Compound & Symmetry & Case & measured & Functional & Remark & Result \\
\hline
HfIrSi2 & Pmma, no. 51 & - & - & DFT-r2SCAN & - & density of states within about 0.2 eV of the Fermi level 0.511 states/eV per atom \\
ordered Ga0.75Al0.25N & P-43m, no. 215 & +2% isotropic strain within the (001) plane & - & r²SCAN+D3(BJ) & - & volume 11.5 Å³/atom \\
CdPbSe2 & P3m1, no. 156 & - & - & PET-MAD-S 1.6 (machine-learned potential) & - & formation energy -0.58 eV/atom \\
ReS4W & P-6m2, no. 187 & - & - & MS2 & - & density of states within about 0.2 eV of the Fermi level 0.578 states/eV per atom \\
rock-salt titanium carbide & - & at a pressure of 12 GPa & - & DFT (LDA) & without LO-TO splitting & highest zone-center phonon frequency 592 cm-1 \\
CN3Nb4 & Cmmm, no. 65 & [001]–[010] shear strain: +3.38% & - & SevenNet-0 (machine-learned potential) & - & energy relative to the unstrained cell 1.898 meV/atom; shear stress 1.635 GPa \\
RhRu2 & Cmcm, no. 63 & -1% isotropic strain within the (100) plane & - & DFT-r2SCAN & - & longest distance from Rh to its first shell of neighbours 2.718 Å; strain normal to the (100) plane 0.697 % \\
HfPd3 & R-3m, no. 166 & - & HfPd3 (P63/mmc): formation enthalpy = -354 kJ/mol & DFT-r2SCAN & - & formation energy -0.87 eV/atom \\